Computed values

compound; space group; system; theory; remark; result; experiment
Nb2AsP; Imm2; -; PET-OMAD-S (machine-learned potential); -; heat of formation -0.92 eV/atom; -
AlGaAsP; Pmm2; ε_biax = +2.4% in the (010) plane; GGA-PBE; -; average electron effective mass 0.09 m₀; -
ScInAl2N4; P3m1; at 1.5 GPa; GW (G0W0@PBE); -; calculated smallest valence-to-conduction band gap at the same k-point 2.576 eV; -
InAlO₃; I4/mcm; -; MACE-MPA-0 (machine-learned potential); without LO-TO splitting; highest optical phonon frequency at Γ 818 cm⁻¹; -
In₃PAs₂; P3m1; -; rSCAN; -; average electron effective mass 0.02 m₀; -
PbSb2P2I2; R3m; -; LAK; -; density of states N(E) averaged over approximately EF ± 0.2 eV 0.542 states/eV per atom; -
Ti₂VCN₂; Imm2; -; GGA-PBEsol; -; density of states N(E) averaged over approximately EF ± 0.2 eV 0.449 states/eV per atom; -
ScCu₂GaO₄; P-3m1; ε_biax = -1.5% in the (0001) plane; GGA-PBE; -; "strain energy 4.041 meV atom⁻¹; mean in-plane stress σ∥ (positive = tensile) -3.654 GPa"; -
BaSrHfSnO₆; Pmmm; +0.8% uniaxial strain parallel to [010]; r2SCAN+SOC; -; average electron effective mass 0.36 m₀; -
MoNb2CN2; P3m1; -; PET-OMAD-S (machine-learned potential); -; lowest zone-center optical phonon frequency (negative if imaginary) 83.65 cm⁻¹; -
Nb₂Mo₂CN₃; P2/m; under uniaxial strain of +2% in the [010] direction, other dimensions fixed; GGA-PBEsol; -; "density of states N(E) averaged over approximately EF ± 0.2 eV 0.274 states/eV per atom; strain energy 8.015 meV atom⁻¹; uniaxial stress (+ tensile, − compressive) 12.18 GPa"; -
PdPt3Si4; Pm; -; GGA-PBE; -; V/N 15.3 Å3/atom; -
Ba₂NF; P-3m1; ε_biax = +3% in the (0001) plane; GGA-PBEsol; -; calculated smallest valence-to-conduction band gap at the same k-point 1.489 eV; -
GaAl2Sb2As; Imm2; +1.5% biaxial strain in the (001) plane; r²SCAN; -; "strain energy 3.525 meV atom⁻¹; mean in-plane stress σ∥ (positive = tensile) 1.379 GPa"; -
HfZrNb₃CN₄; Imm2; ε_biax = -3% in the (001) plane; GGA-PBE; -; "maximum distance from C to its first-shell neighbors 2.262 angstrom; ε⊥ (normal to the (001) plane) 3.285 %"; -
ZrRuSi; P-62m; -; MACE-MPA-0 (machine-learned potential); -; V/N 16.2 Å3/atom; volume = 15.78 Å³/atom (diffraction)
Al2AsSb; P3m1; -; GGA-PBE; -; calculated band gap Eg 0.24 eV; -
LaCrO₃; Pnma; in the ferromagnetic phase; GGA-PBE; -; highest spin moment of any atom 2.341 Bohr magnetons; LaCrO3 (perovskite, Pnma): ordered moment = 2.8 μB (for Cr)
ordered Sn₀.₅Si₀.₅O₂; P2₁; +5.4% shear deformation between [100] and [010]; RPBE; -; average electron effective mass 0.58 m₀; -
Mg2PbSi; P63/mmc; -; GGA-PBEsol; -; V/N 24.4 Å3/atom; -
In₄P₂AsSb; Amm2; -; r²SCAN; -; Debye temperature (elastic) 253.2 K; -
W2MoO9; Cmmm; +2.4% biaxial strain in the (001) plane; SevenNet-l3i5 (machine-learned potential); -; "strain energy 22.05 meV atom⁻¹; mean in-plane stress σ∥ (positive = tensile) 9.029 GPa"; -
KTaO₃; Pm-3m; ε_biax = +1.6% in the (001) plane; GGA-PBEsol; without LO-TO splitting; highest optical phonon frequency at Γ 534 cm⁻¹; unstrained KTaO3 (Pm-3m): highest zone-centre phonon = 546 cm⁻¹ (single crystal, 300 K, hyper-Raman scattering)
RuFeAl2; P4/mmm; at 6 GPa; GGA-PBEsol; -; "density of states N(E) averaged over approximately EF ± 0.2 eV 0.919 states/eV per atom; average electron speed at the Fermi level 3.587 10⁵ m/s; spin polarization near EF -43.37 %; highest spin moment of any atom 0.774 Bohr magnetons"; -